Calculated properties

According to GGA-PBE, Hf2ZrN2 (space group R-3m, no. 166) ((10-10) biaxial strain, ε = -1.2%) has a D(E) averaged from about 0.2 eV below to about 0.2 eV above EF of 0.367 states/eV per atom, a total energy per atom referenced to zero strain of 5.851 meV atom⁻¹ and an average in-plane stress (tensile positive) of -5.484 GPa.

According to PET-MAD-S 1.6 (machine-learned potential), Sb (space group Pm-3m) has a mean atomic volume of 29.3 Å3/atom. In the lab, Sb (Pm-3m) shows a volume of 31.55 Å³/atom (diffraction).

At the optB88-vdW level, Mo4SSe7 (space group P3m1) shows a hole eff. mass (directional harmonic avg.) of 1.077 m_0.

According to r2SCAN+rVV10, Fe4Ni (space group I4/mmm, no. 139) has a magnetic moment per atom of 2.35 μ_B/atom. When Fe0.8Ni0.2 (alloy) is measured, the saturation moment per atom is 2.22 μB.

At the GGA-PBE level, rock-salt AgCl (space group Fm-3m) (-1.5% biaxial strain in the (110) plane) shows a minimum optical phonon frequency ω_min at the Γ point (imaginary modes negative) of 83.29 cm-1, an ε∞ (isotropic average) of 4.972 and a n_avg (long-wavelength limit, mean over directions) of 2.230. Measurements on unstrained AgCl (Fm-3m) find an electronic permittivity of 4 (table mostly at 300 K) and a refractive index of 2.0965 (at 500 nm, 297.05 K).

At the PET-MAD-S 1.6+D3(BJ) (machine-learned potential) level, GaSc4Al2N7 (space group I4mm, no. 107) (+2.25% biaxial strain in (110), no Poisson relaxation) shows a total energy per atom referenced to zero strain of 15.76 meV atom⁻¹ and an average in-plane stress (tensile positive) of 10.30 GPa.

At the PET-OMat-S (machine-learned potential) level, SnSi3CGe3 (space group R3m, no. 160) shows a Voigt–Reuss–Hill shear modulus of 45.81 GPa, an E_Hill of 115.0 GPa, an elastic constant C11 of 152.4 GPa, an elastic constant C12 of 50.12 GPa, an elastic constant C13 of 35.65 GPa and an elastic constant C33 of 156.9 GPa.

According to PBE+D3(BJ), TiMoS4 (space group P-6m2, no. 187) ((0001) biaxial strain, ε = -4.5%) has a mean atomic volume of 16.4 Å3/atom.